First-principles data

Compound	Symmetry	System	Theory	Remark	Result	measured
BaAuIn3	I4mm	-	v2-sregTM	-	average DOS within approximately ±0.2 eV of the Fermi level 0.411 states/eV per atom	-
Sc3BiS6	P21/m	(010) surface, 7.5 Å film	r2SCAN+rVV10	-	surface energy γ 0.82 J/m2	-
ordered Sn0.25Si0.25Ge0.5	No. 26	Ge_Si^0 defect (site 2 of 2), supercell size: 32 atoms, reference: pure elements	DFT-PBEsol	-	defect formation enthalpy ΔH_f -0.12 eV	-
Ti3Pt	Pm-3n	-	rev-vdW-DF2	-	average DOS within approximately ±0.4 eV of the Fermi level 1.232 states/eV per atom	-
Pt3Sr	No. 12	Ag_Pt defect (site 2 of 3), 1 of 27 replaced	DFT-HSE06	-	average DOS within approximately ±0.4 eV of the Fermi level 0.438 states/eV per atom	-
TaRh8	I4/mmm	-	WC	-	average DOS within approximately ±0.2 eV of the Fermi level 1.153 states/eV per atom	-
Bi2Sb2Te3	No. 166	As_Bi defect, 1 of 8 replaced	DFT-PBEsol	-	energy of substitution 0.13 eV	-
SbGaO2Se	No. 99	-	MACE-MPA-0 (machine-learned potential)	-	average volume per atom 17.0 A^3/atom	-
ordered Cd0.2Zn0.8S(010)	No. 44	slab thickness = 9.6 Å	SOGGA	-	theoretical E_g 1.99 eV	Cd0.2Zn0.8S (alloy, F-43m): band gap = 3.25 eV (film, 190 nm, optical absorption)
Rh2CaGe2(100)	No. 139	slab thickness = 4.1 Å	r2SCAN+rVV10	-	work function φ 4.33 eV	-
SnNiNb	No. 194	Zn_Sn defect, 1 of 12 replaced	SOGGA11	-	average DOS within approximately ±0.4 eV of the Fermi level 0.959 states/eV per atom	-
Sc6PAs5	No. 12	Ge_As defect (site 3 of 3), 1 of 20 replaced	r2SCAN+SOC	-	average DOS within approximately ±0.4 eV of the Fermi level 0.144 states/eV per atom	-
PtRb2H4	No. 136	V_Rb^0 defect, 56-atom simulation cell	DFT-r2SCAN	-	total magnetization of the cell 1 Bohr magnetons; largest local magnetic moment (spin contribution) 0.083 Bohr magnetons	-
ordered In0.25Al0.75As0.75Sb0.25(010)	No. 8	slab thickness = 8.3 Å	PET-MAD-S 1.6+D3(BJ) (machine-learned potential)	-	surface energy γ 0.81 J/m2	-
Hf4SbAs2P	P-6m2	(11-20) surface, 3.8 Å film	DFT-PBEsol	-	surface energy γ 1.18 J/m2	-
GaZr3Hf3Sb2(10-10)	No. 189	slab thickness = 19.5 Å	GAM	-	average DOS within approximately ±0.2 eV of the Fermi level 0.796 states/eV per atom	-
ordered Mg0.75Zn0.25O	No. 8	Li_Mg defect (site 1 of 3), 1 of 12 replaced	DFT-HSE06	doubtful: it includes the strain energy of another functional's geometry	energy of substitution 4.49 eV	-
Sr3Lu4O9	R3	Zr substituting for Lu (site 3 of 4), 1 in 8	DFT-HSE06	-	avg. dopant–NN distance (6 neighbors) 2.134 angstrom; lattice volume change on a per-atom basis -0.603 %	-
PdPtZrSc(110)	No. 216	slab thickness = 9.3 Å	DFT-PBEsol	-	surface energy γ 1.42 J/m2	-
B1 SrS(001)	-	slab thickness = 9.0 Å	DFT-r2SCAN	-	ionization potential 4.72 eV	-
Ta6Nb	R-3	neutral Ta-on-Nb antisite, 35-atom cell, Ta-rich	DFT-r2SCAN	doubtful: the reference from which the result counts may be unsound	defect formation enthalpy ΔH_f 0.06 eV	-
Mo2Al2B7C	Fmm2	close pair	DFT-HSE06	-	average DOS within approximately ±0.4 eV of the Fermi level 0.213 states/eV per atom	-
Sc5Sb4S	I4/mmm	(110) surface, 11.4 Å film	HSE03	doubtful: it includes the strain energy of another functional's geometry	surface energy γ 0.45 J/m2	-
Ta2MgSe3S	No. 31	-	DFT-PBEsol	-	E_form -1.02 eV per atom	-
Al3Pt5	No. 55	Ni_Al defect (next to 2 Al and 10 Pt), 1 of 12 replaced	DFT-r2SCAN	doubtful: the average over energy may be far from the value at the Fermi level itself, and can even change the other way	average DOS within approximately ±0.4 eV of the Fermi level 0.342 states/eV per atom	-
RuInO4	P2/c	(001) surface, 5.2 Å film	HSEsol	not the ground state; doubtful: it includes the strain energy of another functional's geometry	surface energy γ 1.41 J/m2	-
AlBa2SiP	No. 11	-	DFT-HSE06	-	minimum interatomic distance 2.289 angstrom	-
Mo2NbSe4Te2	-	Te_Se^0 defect (next to 2 Mo and 1 Nb) in a sheet, 27-atom simulation cell	WC	-	average DOS within approximately ±0.4 eV of the Fermi level 0.540 states/eV per atom	-
Ir7Ti4Ge6	No. 229	Ge_Ti^0 defect, supercell size: 34 atoms, reference: pure elements	PET-OMat-S (machine-learned potential)	-	defect formation enthalpy ΔH_f 2.40 eV	-
ordered In0.875Ga0.125Se0.625S0.375	-	Sn_In defect (site 1 of 7) in a sheet, 1 of 14 replaced	DFT-r2SCAN	-	energy of substitution 1.60 eV	-
Zr4HfN	No. 2	-	DFT-PBEsol	doubtful: it relaxed to a cell whose proportions differ from the given one's by over 8%; without LO-TO splitting	highest Γ-point phonon frequency 531 cm⁻¹	-
Au2Pd3Ca	No. 191	-	DFT-PBEsol	-	average DOS within approximately ±0.4 eV of the Fermi level 0.570 states/eV per atom; VRH shear modulus G 52.56 GPa; Young's modulus (Voigt–Reuss–Hill average) 139.0 GPa; C11 185.9 GPa; C12 90.37 GPa; C13 89.34 GPa	-